{"formula": "tetragonal Dy₅Pd₂Cd", "sg": "I4/mcm", "xc": "r2SCAN", "remark": "4f moments left out; the magnetic order is undecided", "maximum atomic magnetic moment μ_max [Bohr magnetons]": 0.04, "saturation magnetization [T]": 0.03, "absolute DOS spin polarization at E_F [%]": 3, "energetic preference for ferromagnetism over the lowest-lying alternative ordering [meV per magnetic atom]": 4}
{"formula": "demicheleite-(I) (bismuth sulfoiodide)", "xc": "a fit to the RPA's screening (on r2SCAN's bands)", "screening wave vector [Å⁻¹]": 1.19}
{"formula": "orthorhombic LaThAu₂", "sg": "Amm2", "xc": "r2SCAN", "total magnetic moment per atom [μB per atom]": 0.00}
{"formula": "orthorhombic GaAlO₃", "sg": "Pna2₁", "xc": "HSE06", "calculated smallest direct band-gap energy E_g,dir [eV]": 5.36, "lab value": "GaAlO3 (alloy, R-3c): band gap = 6.45 eV (film, XPS energy-loss onset)"}
{"formula": "Sr2H3Br", "sg": "P-3m1", "xc": "r2SCAN", "formation energy from the elements [eV atom⁻¹]": -1.13}
{"formula": "La4Ir16B16H", "sg": "P-4", "case": "no spin", "xc": "r2SCAN", "D_calc [g/cm^3]": 13.37, "cohesion energy [eV atom⁻¹]": 6.83, "DOS at the Fermi level [per eV per atom]": 0.239}
{"formula": "orthorhombic NaTh₄Ni₄", "sg": "Pmmn", "xc": "r2SCAN+rVV10", "maximum atomic magnetic moment μ_max [Bohr magnetons]": 0.09, "saturation magnetization [T]": 0.04, "absolute DOS spin polarization at E_F [%]": 0.0, "energetic preference for ferromagnetism over the lowest-lying alternative ordering [meV per magnetic atom]": 0.0}
{"formula": "hexagonal BaBeSi", "sg": "P6₃/mmc", "case": "compare: mixture", "xc": "PBEsol against the same mixture", "energy above the competing phase assemblage at the GGA-PBEsol level [meV atom⁻¹]": 143}
{"formula": "Y3PdAg2In3", "sg": "P-62m", "xc": "BEEF-vdW", "total magnetic moment per atom [μB per atom]": 0.00}
{"formula": "Si: the Si(001) surface with 1 Ge and 2 Si added, structure 1a11c0", "xc": "Our DFT code (PBEsol)", "total energy change from the initial state [eV]": -0.01}
{"formula": "cubic VOs₂Be", "sg": "Fm-3m", "xc": "r2SCAN", "average volume per atom [Å³ per atom]": 12.4}
{"formula": "rhombohedral LaErAl₄", "sg": "R-3m", "xc": "r2SCAN", "remark": "4f moments left out", "total magnetic moment per atom [μB per atom]": 0.00}
{"formula": "defect chalcopyrite HgIn₂Te₄", "sg": "I-4", "xc": "r2SCAN+rVV10", "average volume per atom [Å³ per atom]": 35.1, "lab value": "volume = 33.81 Å³/atom (diffraction)"}
{"formula": "hexagonal HfS₂ (hafnium disulfide)", "sg": "P6₃mc", "xc": "vdW-DF-cx", "D_calc [g/cm^3]": 6.07, "lab value": "HfS2 (hexagonal, P-3m1): density = 6.03 g/cm³ (theoretical density)"}
{"formula": "Sr3Sn2O7", "sg": "I4/mmm", "xc": "HSE06", "calculated smallest direct band-gap energy E_g,dir [eV]": 4.39}
{"formula": "SnSe, doped with 10^18.5 cm⁻³ Na, grown at 300 °C with anion share 1 and 10^−2 bar of hydrogen, annealed at 250 °C", "xc": "VASP (PBEsol with hybrid band edges)", "remark": "in holes, at the solubility limit", "base-10 logarithm of the doping limit per cm³": 19.42}